Calculated properties

DFT (LDA) gives MoCr3 (Cmcm) a theoretical bandgap of 0.00 eV.
DFT-r2SCAN gives ordered Mg0.5Cd0.5Se (P-4m2) (temperature: 300) a κL along the highest-κ direction at room temperature (r2SCAN, BTE) of 8.05 W/(m·K), a direction-averaged phonon thermal conductivity of the isotopically pure crystal at room temperature from the Boltzmann transport equation with r2SCAN of 7.86 W/(m·K), a proportion of heat-carrying phonon scattering due to four-phonon interactions in an r2SCAN BTE calculation at room temperature of 20.0 %, a r2SCAN BTE mean free path Λ50 at 50% thermal conductivity accumulation at room temperature of 87.1 nm, an aa component of the lattice thermal conductivity tensor at room temperature (BTE with r2SCAN force constants) of 8.05 W/(m·K) and a lattice thermal cond. κ_latt ∥ b (T = 300 K, r2SCAN, Boltzmann eq.) of 8.05 W/(m·K).
r2SCAN+rVV10 gives the (010) surface of Sn2TeSe (Pm) a surface energy γ of 0.38 J/m².
DFT-r2SCAN gives zinc blende BeTe (temperature: 300) a c-axis lattice thermal conductivity at room temperature from the Boltzmann transport equation with r2SCAN of 77.82 W/(m·K) and an increase in κL from natural abundance to isotopically pure at room temperature in r2SCAN of 97.94 %.
DFT-r2SCAN predicts that Zr4Ni3Rh (Pmm2) has a bulk elastic modulus of 152 GPa.
DFT-r2SCAN gives Bi4O7 (P-1) a V/N of 15.6 A^3/atom. Measurements on it find a volume of 15.47 Å³/atom (diffraction).
Boltzmann equation in r2SCAN+rVV10 predicts that Sc2S3 (Fddd) has a wave-like tunneling fraction of the lattice thermal conductivity at room temperature from r2SCAN with van der Waals corrections of 6.41 %, a κL,max/κL,min at room temperature (r2SCAN, BTE) of 1.08, a worst-direction phonon thermal conductivity kph at room temperature (Boltzmann transport, r2SCAN) of 5.65 W/(m·K), a mean fractional phonon linewidth ⟨Γ/ω⟩ at room temperature from vdW-corrected r²SCAN of 1.1 % and a r2SCAN BTE lattice thermal conductivity at room temperature, averaged over x, y and z of 5.88 W/(m·K).
r2SCAN+rVV10 gives Ca5Sn2As6 (Pbam) an E_form of -1.05 eV atom⁻¹.
DFT-HSE06 gives ordered Ga0.75Al0.25N (Pm) a theoretical bandgap of 3.72 eV. Measurements on Ga0.75Al0.25N (alloy, P63mc) find a band gap of 3.95 eV (film, 106 nm, 300 K, spectroscopic ellipsometry).
G0W0 from r2SCAN gives Pd4Cu (I4/mmm) a G0W0 electron lifetime at 2 eV of 7.4 fs, a G0W0 electron inelastic mean free path at 2 eV of 8.6 nm, a G0W0 electron inelastic mean free path at 5 eV of 2.8 nm, an inelastic lifetime τ of 2 eV holes in the G0W0 approximation of 1.7 fs and a hot-hole inelastic mean free path λh at 2 eV from one-shot GW of 0.5 nm.
r2SCAN, with independent particles predicts that DyPt4In4 (P6_3/mmc) has an extinction coefficient κ of the film at a wavelength of 193 nm of 1.85, a film n at 193 nm of 1.59 and an absorber thickness for OD = 3 at λ = 193 nm of 58 nm.
AMSET without the carriers' screening of phonons (r2SCAN's bands fitted to HSE06's, with spin-orbit coupling) predicts that ZnInGaO4 (R3m) has an electron mobility at 600 K (AMSET) of 47 cm2/V·s, a peak n-type thermoelectric power factor S²σ at 600 K from AMSET of 2.2 μW/(cm K²), a Seebeck coefficient calculated with AMSET at 600 K and an electron concentration of 10¹⁹ cm⁻³ of -188 μV/K, a peak n-type ZT at 600 K with an assumed lattice thermal conductivity of 0.11, a μe (AMSET, 600 K, second-best axis) of 48 cm2/V·s and a Fröhlich scattering rate for electrons in the pristine material at 600 K of 139.3 per ps.
anisotropic Eliashberg theory in r2SCAN gives ScHf3 (P6_3/mmc) an anisotropic Eliashberg Tc (r2SCAN) of 0.1 K.
Meep, on r2SCAN with the gap of HSE06 gives chalcopyrite CuGaTe2 (I-42d) a polarization contrast ratio of the wire grid at a wavelength of 365 nm of 19.3 dB and an optical transmittance of the wire grid at a wavelength of 365 nm of 71 %.
r2SCAN, with independent particles gives Ca2GaN (Cmcm) an extinction coefficient κ of the film at a wavelength of 193 nm of 1.15 and a film n at 193 nm of 1.15.
r2SCAN+rVV10 gives Ca2CuZn2P3 (P6_3/mmc) a density of 4.12 g cm⁻³, a formation energy with respect to competing phases of -1 meV atom⁻¹ and a cohesive energy of 3.73 eV atom⁻¹.
HSE06+D3 gives TlCuZrS3 (Cmcm) a theoretical Eg (direct) of 1.46 eV, a density of 6.23 g cm⁻³ and a formation energy with respect to competing phases of -38 meV atom⁻¹.
PBEsol, at 300 K with vibrations predicts that FeCoSi2 (P2_1) has a finite-temperature volume V at room temperature (DFT-PBEsol, vibrations included) of 10.78 A^3/atom.
DFT-r2SCAN predicts that LaAg6Ga2 (P4/mmm) has a shear modulus of 26 GPa and a modulus of elasticity of 70 GPa.
G0W0 from r2SCAN predicts that Ag2S (P2_12_12_1) (remark: a lower bound) has a G0W0 electron lifetime at 2 eV of 32.9 fs and a G0W0 electron inelastic mean free path at 2 eV of 15.4 nm.
r2SCANh predicts that ZrSi2O6 (C2/c) has a static dielectric constant ε0 of 8.8.
DFT-HSE06 gives CoPSe (Pbca) an electron complexity factor (HSE06) of 1.4, a HSE06 conduction-band effective mass in the light-mass direction of 0.61 m0, a maximum eigenvalue of the electron effective mass tensor at the HSE06 level of 2.04 m0, a minimum vertical separation between the two lowest conduction bands near the CBM (HSE06) of 0.16 eV, an assured n-type complexity factor calculated with the HSE06 hybrid functional of 1.4 and an assured m*_DOS,e (HSE06) of 1.34 m0.
r2SCAN+rVV10 gives SmSnBi (Cmcm) an intermediate principal plasma energy normalized to the largest of 0.95, a solar absorptivity of a planar surface of 38 %, a visible light transmittance of a film 200 nm thick of 0.00 %, a plasmonic figure of merit −ε′/ε″ at 555 nm of 0.01, a reflectance R at λ = 555 nm of 51 % and a difference in reflectivity between polarization directions at a wavelength of 555 nm of 2 points.
r2SCAN+D4 gives SiSeS (P2_1/c) a density of 3.05 g cm⁻³ and a formation energy with respect to competing phases of 5 meV atom⁻¹. When SiSeS (phase not stated) is measured, the density is 2.67 g/cm³ (orthorhombic, shock-synthesised, X-ray density).